Simulation summary

crystal & space group & case & functional & remark & result & experiment \\
\hline
α-cristobalite SiO2 & P41212 & -0.75% biaxial strain in the (001) plane & DFT-LDA & - & mean high-frequency relative permittivity 2.293; direction-averaged n(0) 1.514; birefringence (ne − no) -0.002 & unstrained SiO2 (P43212): electronic permittivity 2.211 (in the basal plane); unstrained SiO2 (low (α) cristobalite, P41212): refractive index 1.48 (at 589 nm, mean index); unstrained SiO2 (α-cristobalite, P41212): size of the birefringence 0.003 (single crystal, average value for the natural mineral) \\
titanium orthosilicate & Cmmm, No. 65 & uniaxially strained by -0.75% along [100] & DFT (PBE) & doubtful & mean high-frequency relative permittivity 5.737 & - \\
In3GaS4 & P3m1, No. 156 & - & PBE+D3(BJ) & doubtful & mean high-frequency relative permittivity 7.113; direction-averaged n(0) 2.667 & - \\
HfSi2C3 & P6_3mc, No. 186 & - & DFT (PBEsol) & doubtful & mean high-frequency relative permittivity 11.51; direction-averaged n(0) 3.392 & - \\
enargite-type copper(I) tetrathiophosphate & - & +2.25% shear deformation between [100] and [001] & DFT (PBEsol) & doubtful & mean high-frequency relative permittivity 10.26; direction-averaged n(0) 3.202 & - \\
zincblende gallium mononitride & - & - & DFT-LDA & - & mean high-frequency relative permittivity 5.747; direction-averaged n(0) 2.397; birefringence (ne − no) 0.000 & electronic permittivity 5.35 (zinc blende, single crystal, 300 K), refractive index 2.5 (zincblende, at 413 nm) \\
Y5GaN6 & P-6m2, No. 187 & - & DFT (PBEsol) & doubtful & mean high-frequency relative permittivity 7.564; direction-averaged n(0) 2.750 & - \\
CaPbTe2 & P4/mmm, No. 123 & - & DFT (PBE) & doubtful & mean high-frequency relative permittivity 15.53; direction-averaged n(0) 3.941 & - \\
MgZn3O4 & P3m1, No. 156 & (0001) in-plane biaxial strain of -1% & DFT (PBE) & doubtful & mean high-frequency relative permittivity 4.413 & - \\
alpha-caesium chloride & Pm-3m, No. 221 & at a pressure of 1.5 GPa & DFT-LDA & - & mean high-frequency relative permittivity 3.290; direction-averaged n(0) 1.814; birefringence (ne − no) 0.000 & CsCl (8-coordinated Cs, Pm-3m) at ambient pressure: refractive index 1.642 (at 589 nm); CsCl (Pm-3m) at ambient pressure: electronic permittivity 2.63 (290 K) \\
rutile germanium(IV) oxide & P4_2/mnm, No. 136 & (100) in-plane biaxial strain of +1% & DFT (PBE) & doubtful & mean high-frequency relative permittivity 4.694; direction-averaged n(0) 2.167 & unstrained GeO2 (P42/mnm): electronic permittivity 4.4 (along c); unstrained GeO2 (tetragonal, rutile, P42/mnm): refractive index 2.05 \\
rutile HfO2 & P42/mnm & +1.2% uniaxial strain along [100] & r2SCAN meta-GGA & - & mean high-frequency relative permittivity 4.366 & unstrained HfO2 (phase not stated): electronic permittivity 4 (refractive index squared) \\
common salt & - & using the NaBr cell parameters & DFT (PBE) & - & mean high-frequency relative permittivity 2.349; direction-averaged n(0) 1.533; birefringence (ne − no) 0.000 & unstrained NaCl (cubic, Fm-3m): electronic permittivity 2.25; unstrained NaCl (halite): refractive index 1.544 (visible) \\
Al4As3P & P-43m & - & DFT (PBEsol) & doubtful & mean high-frequency relative permittivity 9.255; direction-averaged n(0) 3.042 & - \\
InGa2AlO6 & R3, No. 146 & - & DFT (PBE) & - & mean high-frequency relative permittivity 4.174; direction-averaged n(0) 2.043; birefringence (ne − no) -0.032 & - \\
vacancy-ordered double perovskite cesium hexaiodotellurate(IV) & - & +2.4% shear deformation between [110] and [001] & DFT (PBEsol) & - & mean high-frequency relative permittivity 5.945; direction-averaged n(0) 2.438 & - \\